Q: What does DFT-r2SCAN give for MnAs2O6 (P-31m, #162)?
A: The largest atomic moment is 4.30 μB, the magnetisation is 0.00 T and the lead of parallel spins over the best other order is -8 meV per magnetic atom.

Q: What does HSE06+D3 give for BaAg2MnV2O8 (P-3) (remark: the magnetic order is undecided)?
A: The largest atomic moment is 4.19 μB, the magnetisation is 0.31 T and the lead of parallel spins over the best other order is 0.0 meV per magnetic atom.

Task: estimate the r²SCAN+rVV10 result for TaV3Te8 (P-6m2, #187) (remark: the magnetic order is undecided).
Answer: largest atomic moment 1.29 μB, magnetisation 0.07 T, size of the spin polarisation at Fermi level 10 % and lead of parallel spins over the best other order -2 meV per magnetic atom

Q: What does r²SCAN+rVV10 give for Mn2Rh (I4/mmm, #139)?
A: The largest atomic moment is 3.76 μB, the magnetisation is 0.00 T, the size of the spin polarisation at Fermi level is 0.00 % and the lead of parallel spins over the best other order is -298 meV per magnetic atom.

Task: estimate the r²SCAN+rVV10 result for Ti4SnSe8 (R-3m) (remark: the magnetic order is undecided).
Answer: largest atomic moment 0.53 μB, magnetisation 0.07 T, size of the spin polarisation at Fermi level 75 % and lead of parallel spins over the best other order 2 meV per magnetic atom

Q: What does DFT-r2SCAN give for Ca4IrO6 (R-3c, #167) (remark: the magnetic order is undecided)?
A: The largest atomic moment is 0.46 μB, the magnetisation is 0.08 T, the size of the spin polarisation at Fermi level is 100 % and the lead of parallel spins over the best other order is 4 meV per magnetic atom.
In experiments on it, the ordered moment is 0.42 μB (for Ir, taking the moments' arrangement from a calculation, at 4 K, by neutron diffraction, on a powder).

Task: estimate the r²SCANh result for MnAuO2 (C2/m, #12).
Answer: largest atomic moment 3.33 μB, magnetisation 0.00 T and lead of parallel spins over the best other order -35.5 meV per magnetic atom

Q: What does r²SCAN+rVV10 give for CaCrTeO6 (P312, #149)?
A: The largest atomic moment is 1.62 μB and the magnetisation is 0.00 T.

Task: estimate the DFT-r2SCAN result for Ni13Zn3 (I4/mmm, #139).
Answer: largest atomic moment 0.71 μB, magnetisation 0.47 T, size of the spin polarisation at Fermi level 55 % and lead of parallel spins over the best other order 58 meV per magnetic atom

Task: estimate the DFT-r2SCAN result for TiNb7 (Im-3m, #229) (remark: the magnetic order is undecided).
Answer: largest atomic moment 0.33 μB, magnetisation 0.00 T, size of the spin polarisation at Fermi level 0.00 % and lead of parallel spins over the best other order -2 meV per magnetic atom

Task: estimate the DFT-r2SCAN result for La2HfN3 (C2/c, #15).
Answer: largest atomic moment 0.06 μB, magnetisation 0.00 T and size of the spin polarisation at Fermi level 0.00 %

Q: What does DFT-r2SCAN give for Fe5Al6 (I4/mmm, #139)?
A: The largest atomic moment is 2.23 μB, the magnetisation is 0.00 T, the size of the spin polarisation at Fermi level is 0.00 % and the lead of parallel spins over the best other order is -62 meV per magnetic atom.

Q: What does DFT-r2SCAN give for CeCu6Si2 (P4/mmm, #123)?
A: The largest atomic moment is 0.80 μB, the magnetisation is 0.00 T, the size of the spin polarisation at Fermi level is 0.00 % and the lead of parallel spins over the best other order is -5 meV per magnetic atom.

Q: What does r²SCAN+U give for Ca8Cr7AsF40 (P-1, #2) (remark: the magnetic order is undecided)?
A: The largest atomic moment is 2.38 μB, the magnetisation is 0.04 T and the lead of parallel spins over the best other order is -1 meV per magnetic atom.

Task: estimate the r²SCAN+U result for NiAsO3 (P1, #1).
Answer: largest atomic moment 1.71 μB, magnetisation 0.00 T and lead of parallel spins over the best other order -8 meV per magnetic atom

Q: What does r²SCAN+rVV10 give for Ag3Sn3Se8 (R-3m) (remark: the magnetic order is undecided)?
A: The largest atomic moment is 0.13 μB, the magnetisation is 0.02 T and the size of the spin polarisation at Fermi level is 29 %.

Q: What does r²SCAN+rVV10 give for CoCd15Sn16As24P8 (P1, #1)?
A: The largest atomic moment is 2.13 μB, the magnetisation is 0.00 T and the lead of parallel spins over the best other order is -5 meV per magnetic atom.

Q: What does r²SCAN+U give for Sr2Mn(PO4)(P2O7) (P2_1/c, #14) (remark: the magnetic order is undecided)?
A: The largest atomic moment is 3.38 μB, the magnetisation is 0.22 T and the lead of parallel spins over the best other order is -1 meV per magnetic atom.

Task: estimate the DFT-r2SCAN result for Ag18CuN6Se5O18 (P3, #143).
Answer: largest atomic moment 0.77 μB and magnetisation 0.05 T

Q: What does DFT-PBEsol give for Co4AlGe3 (R3, #146)?
A: The largest atomic moment is 0.29 μB, the magnetisation is 0.12 T, the size of the spin polarisation at Fermi level is 72 % and the lead of parallel spins over the best other order is 4 meV per magnetic atom.

Task: estimate the DFT-HSE06 result for Mg2Mn2Nb2O9 (P-3c1, #165).
Answer: largest atomic moment 4.20 μB, magnetisation 0.00 T and lead of parallel spins over the best other order -39 meV per magnetic atom

Task: estimate the DFT-r2SCAN result for ScMnOs (Imma).
Answer: largest atomic moment 3.28 μB, magnetisation 0.00 T, size of the spin polarisation at Fermi level 0.00 % and lead of parallel spins over the best other order -118 meV per magnetic atom

Task: estimate the DFT-r2SCAN result for Ca7ScTa32O88 (P312) (remark: the magnetic order is undecided).
Answer: largest atomic moment 0.02 μB, magnetisation 0.01 T and size of the spin polarisation at Fermi level 33 %

Task: estimate the r²SCAN+U result for Sr2CoSi2O7 (P-42_1m, #113).
Answer: largest atomic moment 2.51 μB, magnetisation 0.00 T and lead of parallel spins over the best other order -3 meV per magnetic atom
In the lab, it shows an ordered moment of 2.86 μB (single crystal, for Co, 2.3 K, single-crystal neutron diffraction) and a saturation moment per atom of 0.2917 μB (single crystal, in a saturating field, 2 K, high-field magnetization up to 32 T).

Q: What does DFT-r2SCAN give for Li4EuIn (I4/mmm)?
A: The largest atomic moment is 7.02 μB, the magnetisation is 0.59 T, the size of the spin polarisation at Fermi level is 29 % and the lead of parallel spins over the best other order is 9 meV per magnetic atom.

Q: What does r²SCAN+U give for Sr16CuCo7Te8O48 (P-1, #2) (remark: the magnetic order is undecided)?
A: The largest atomic moment is 2.61 μB, the magnetisation is 0.02 T and the lead of parallel spins over the best other order is -15 meV per magnetic atom.

Q: What does DFT-r2SCAN give for Fe4Ni15Sn (P4/mmm, #123) (remark: the magnetic order is undecided)?
A: The largest atomic moment is 3.21 μB, the magnetisation is 1.16 T, the size of the spin polarisation at Fermi level is 49 % and the lead of parallel spins over the best other order is 2 meV per magnetic atom.

Task: estimate the r²SCAN+U result for Mg3MnO4 (Cmmm, #65).
Answer: largest atomic moment 4.22 μB, magnetisation 0.00 T and lead of parallel spins over the best other order -27 meV per magnetic atom

Q: What does DFT-r2SCAN give for GdCo3Ga2 (P6/mmm, #191) (remark: the magnetic order is undecided)?
A: The largest atomic moment is 7.22 μB, the magnetisation is 0.51 T, the size of the spin polarisation at Fermi level is 31 % and the lead of parallel spins over the best other order is -42 meV per magnetic atom.

Task: estimate the DFT-r2SCAN result for DyRh3B (Pm-3m) (remark: 4f moments left out; the magnetic order is undecided).
Answer: largest atomic moment 0.19 μB, magnetisation 0.09 T, size of the spin polarisation at Fermi level 3 % and lead of parallel spins over the best other order 2 meV per magnetic atom

Q: What does r²SCAN+rVV10 give for Ca2CuO3 (Immm, #71)?
A: The largest atomic moment is 0.48 μB, the magnetisation is 0.00 T and the lead of parallel spins over the best other order is -85 meV per magnetic atom.
Experiment gives it an ordered moment of 0.09 μB (quasi one-dimensional corner-sharing Cu-O chain structure, single crystal, for Cu, zero-field muon spin relaxation).

Q: What does DFT-r2SCAN give for Heusler Ni2MnSb (Fm-3m, #225)?
A: The largest atomic moment is 3.86 μB, the magnetisation is 0.92 T, the size of the spin polarisation at Fermi level is 20 % and the lead of parallel spins over the best other order is 8 meV per magnetic atom.
When Ni2MnSb (Fm-3m) is measured, the saturation moment per atom is 0.88 μB (L21, spontaneous magnetisation at 4.2 or 5 K).